Within SCAN, layered perovskite distrontium ruthenate is found to have an isotropic shear modulus of 80.3 GPa, an isotropic Young's modulus of 205 GPa, an isotropic Poisson's ratio of 0.278, an elastic constant C11 of 321 GPa, an elastic constant C12 of 66.2 GPa and an elastic constant C13 of 84.8 GPa. In experiments on Sr2RuO4 (I4/mmm), the shear modulus is 66.8 GPa (a Voigt average, at room temperature, from the elastic constants, on a single crystal), the C11 is 235 GPa (single crystal, 4 K, pulse-echo ultrasound), the C12 is 128 GPa (single crystal, 4 K, pulse-echo ultrasound) and the C13 is 85 GPa (tetragonal layered perovskite, single crystal, 4 K, resonant ultrasound spectroscopy).
Within revPBE+D3, C49 zirconium disilicide is found to have an isotropic shear modulus of 112 GPa, an isotropic Young's modulus of 266 GPa, an isotropic Poisson's ratio of 0.186, an elastic constant C11 of 266 GPa, an elastic constant C12 of 86.2 GPa and an elastic constant C13 of 106 GPa. In experiments on it, the Young's modulus is 270 GPa (orthorhombic) and the Poisson's ratio is 0.22.
alpha-AgGaO2 (space group R-3m) was studied in PBEsol, where its isotropic shear modulus equals 49.2 GPa, its isotropic Young's modulus equals 134 GPa, its isotropic Poisson's ratio equals 0.357, its elastic constant C11 equals 245 GPa, its elastic constant C12 equals 89.9 GPa and its elastic constant C13 equals 84.2 GPa.
Cs2W3O9(TeO3) (space group P63) was studied in LAK, where its isotropic shear modulus equals 28.4 GPa, its isotropic Young's modulus equals 73.4 GPa, its isotropic Poisson's ratio equals 0.294, its elastic constant C11 equals 145 GPa, its elastic constant C12 equals 63.8 GPa and its elastic constant C13 equals 33.7 GPa.
2H-tin disulfide (space group P-3m1, No. 164) was studied in revPBE+D3, where its isotropic shear modulus equals 28.3 GPa, its isotropic Young's modulus equals 69.8 GPa, its isotropic Poisson's ratio equals 0.233, its elastic constant C11 equals 133 GPa, its elastic constant C12 equals 34.4 GPa and its elastic constant C13 equals 19.5 GPa.
Within MS2, delta′-LiAl3 is found to have an isotropic shear modulus of 46.7 GPa, an isotropic Young's modulus of 115 GPa, an isotropic Poisson's ratio of 0.232, an elastic constant C11 of 153 GPa, an elastic constant C12 of 30.5 GPa and an elastic constant C13 of 30.5 GPa.
ThMn12-type titanium beryllide was studied in rev-vdW-DF2, where its isotropic shear modulus equals 135 GPa, its isotropic Young's modulus equals 299 GPa, its isotropic Poisson's ratio equals 0.109, its elastic constant C11 equals 354 GPa, its elastic constant C12 equals 0.8 GPa and its elastic constant C13 equals 34.0 GPa. In experiments on it, the shear modulus is 127 GPa (ceramic, ultrasonic velocity), the Young's modulus is 282 GPa (D2b) and the Poisson's ratio is 0.099 (D2b).
hcp dysprosium (space group P63/mmc, No. 194) was studied in revPBE+D3, where its isotropic shear modulus equals 26.8 GPa, its isotropic Young's modulus equals 66.0 GPa, its isotropic Poisson's ratio equals 0.231, its elastic constant C11 equals 73.2 GPa, its elastic constant C12 equals 19.5 GPa and its elastic constant C13 equals 23.7 GPa. Measurements on it find a shear modulus of 24.7 GPa (α, hcp, 300 K), a Young's modulus of 63 GPa (293 K), a Poisson's ratio of 0.243 (derived from other measured elastic data), a C11 of 74 GPa (295 K, measured values compiled by Hearmon), a C12 of 25.5 GPa (hexagonal, single crystal, 298 K) and a C13 of 22.33 GPa (hexagonal, single crystal, 298 K).
Within vdW-DF-cx, zincblende boron phosphide (space group F-43m, No. 216) is found to have an isotropic shear modulus of 161 GPa, an isotropic Young's modulus of 364 GPa, an isotropic Poisson's ratio of 0.132, an elastic constant C11 of 339 GPa, an elastic constant C12 of 77.7 GPa and an elastic constant C13 of 77.7 GPa. In the lab, it shows a shear modulus of 136 GPa, a Young's modulus of 324 GPa, a Poisson's ratio of 0.19, a C11 of 315 GPa (293 K) and a C12 of 100 GPa (293 K).
cyanospinel potassium tetracyanomercurate was studied in B3LYP, where its isotropic shear modulus equals 3.75 GPa, its isotropic Young's modulus equals 10.4 GPa, its isotropic Poisson's ratio equals 0.383, its elastic constant C11 equals 21.1 GPa, its elastic constant C12 equals 11.7 GPa and its elastic constant C13 equals 11.7 GPa.
Within HSE06, AuIn2 (space group Fm-3m) is found to have an isotropic shear modulus of 22.6 GPa, an isotropic Young's modulus of 60.4 GPa, an isotropic Poisson's ratio of 0.337, an elastic constant C11 of 87.4 GPa, an elastic constant C12 of 49.0 GPa and an elastic constant C13 of 49.0 GPa.
Within r2SCAN, gillespite I (BaFeSi4O10) is found to have an isotropic shear modulus of 28.5 GPa, an isotropic Young's modulus of 77.2 GPa, an elastic constant C11 of 166 GPa, an elastic constant C12 of 97.8 GPa, an elastic constant C13 of 60.5 GPa and an elastic constant C33 of 93.5 GPa.
Within vdW-DF-cx, Be (space group P63/mmc) is found to have an isotropic shear modulus of 154 GPa, an isotropic Young's modulus of 320 GPa, an isotropic Poisson's ratio of 0.0373, an elastic constant C11 of 300 GPa, an elastic constant C12 of 20.4 GPa and an elastic constant C13 of 9.1 GPa. Experiment gives Be (P63/mmc) a shear modulus of 145 GPa (polycrystal, high-purity block, ultrasonic), a Young's modulus of 312 GPa (single crystal, Hill average of measured single-crystal constants), a Poisson's ratio of 0.08 (I-70-A optical grade), a C11 of 295.4 GPa (hcp, single crystal, 298 K), a C12 of 26.7 GPa (hcp, single crystal, 298 K) and a C13 of 14 GPa (single crystal, 298 K, adiabatic).
2H-molybdenum diselenide (space group P63/mmc, No. 194) was studied in r2SCAN0, where its isotropic shear modulus equals 27.3 GPa, its isotropic Young's modulus equals 65.8 GPa, its isotropic Poisson's ratio equals 0.205, its elastic constant C11 equals 192 GPa, its elastic constant C12 equals 47.5 GPa and its elastic constant C13 equals 4.6 GPa. As measured, it has a C11 of 191 GPa (single crystal, micro-Brillouin light scattering) and a C12 of 49 GPa (single crystal, micro-Brillouin light scattering).
gadolinium iron borate (space group R32, No. 155) was studied in optB86b-vdW, where its isotropic shear modulus equals 46.9 GPa, its isotropic Young's modulus equals 129 GPa, its isotropic Poisson's ratio equals 0.371, its elastic constant C11 equals 298 GPa, its elastic constant C12 equals 181 GPa and its elastic constant C13 equals 103 GPa.
Within revPBE, ulexite (NaCaB5O6(OH)6·5H2O) is found to have an isotropic shear modulus of 12.6 GPa, an isotropic Young's modulus of 30.9 GPa, an isotropic Poisson's ratio of 0.227, an elastic constant C11 of 44.9 GPa, an elastic constant C12 of 5.8 GPa and an elastic constant C13 of 3.4 GPa.
Within r2SCANh, niobium triselenide (space group P21/m, No. 11) (remark: perhaps far from converged in the k-mesh) is found to have an isotropic shear modulus of 21.0 GPa, an isotropic Young's modulus of 51.5 GPa, an isotropic Poisson's ratio of 0.227, an elastic constant C11 of 31.8 GPa, an elastic constant C12 of 9.9 GPa and an elastic constant C13 of 16.0 GPa. Experimentally, NbSe3 (P21/m) has a Young's modulus of 250 GPa (298 K, along chain axis, vibrating reed).
zinc-blende ZnS (space group F-43m) was studied in HSE06+D3, where its isotropic shear modulus equals 34.9 GPa, its isotropic Young's modulus equals 91.7 GPa, its isotropic Poisson's ratio equals 0.314, its elastic constant C11 equals 110 GPa, its elastic constant C12 equals 68.2 GPa and its elastic constant C13 equals 68.2 GPa. In experiments on it, the shear modulus is 33 GPa (cubic, polycrystal, 293 K, isotropic average from single-crystal data), the Young's modulus is 73.8 GPa (multispectral grade, hot isostatically pressed), the Poisson's ratio is 0.318 (zincblende, polycrystal, CVD multispectral grade), the C11 is 104.62 GPa (β, single crystal) and the C12 is 65 GPa (cubic, single crystal).
Within HSEsol, nickel orthosilicate spinel is found to have an isotropic shear modulus of 114 GPa, an isotropic Young's modulus of 295 GPa, an isotropic Poisson's ratio of 0.296, an elastic constant C11 of 398 GPa, an elastic constant C12 of 162 GPa and an elastic constant C13 of 162 GPa. Experimentally, Ni2SiO4 (Fd-3m) has a shear modulus of 106 GPa (spinel, single crystal, 298 K), a C11 of 366 GPa (spinel, single crystal, 298 K) and a C12 of 155 GPa (spinel, single crystal, 298 K). Experimentally, Ni2SiO4 (olivine, Pnma) has a Poisson's ratio of 0.29 (single crystal, 298 K, Hill average of single-crystal constants, Brillouin scattering).
Within LAK, potassium magnesium carbonate (space group R-3m, No. 166) is found to have an isotropic shear modulus of 29.8 GPa, an isotropic Young's modulus of 78.7 GPa, an isotropic Poisson's ratio of 0.321, an elastic constant C11 of 193 GPa, an elastic constant C12 of 62.0 GPa and an elastic constant C13 of 39.1 GPa.
Within PBE+D3, dhcp La (space group P63/mmc) is found to have an isotropic shear modulus of 18.4 GPa, an isotropic Young's modulus of 44.7 GPa, an isotropic Poisson's ratio of 0.218, an elastic constant C11 of 53.9 GPa, an elastic constant C12 of 18.3 GPa and an elastic constant C13 of 8.7 GPa. When La (P63/mmc) is measured, the shear modulus is 15.2 GPa (polycrystal, 298 K), the Young's modulus is 38 GPa (dhcp) and the Poisson's ratio is 0.28 (α, dhcp).
Within r2SCANh, fcc Ir (space group Fm-3m) is found to have an isotropic shear modulus of 258 GPa, an isotropic Young's modulus of 636 GPa, an isotropic Poisson's ratio of 0.232, an elastic constant C11 of 672 GPa, an elastic constant C12 of 258 GPa and an elastic constant C13 of 258 GPa. Measurements on it find a shear modulus of 210 GPa (fcc, 298 K, annealed), a Young's modulus of 538 GPa (fcc), a Poisson's ratio of 0.26 (fcc, 298 K, annealed), a C11 of 609 GPa and a C12 of 242 GPa (single crystal, 300 K).
Within vdW-DF3-opt2, skutterudite LaRu4P12 is found to have an isotropic shear modulus of 103 GPa, an isotropic Young's modulus of 256 GPa, an isotropic Poisson's ratio of 0.246, an elastic constant C11 of 303 GPa, an elastic constant C12 of 100 GPa and an elastic constant C13 of 100 GPa.
Within PBE0, GdPdBi (space group F-43m, No. 216) is found to have an isotropic shear modulus of 42.8 GPa, an isotropic Young's modulus of 110 GPa, an isotropic Poisson's ratio of 0.283, an elastic constant C11 of 139 GPa, an elastic constant C12 of 57.4 GPa and an elastic constant C13 of 57.4 GPa. Experiment gives GdPdBi (F-43m) a Young's modulus of 102 GPa (half-Heusler, polycrystal, spark plasma sintered, PEM).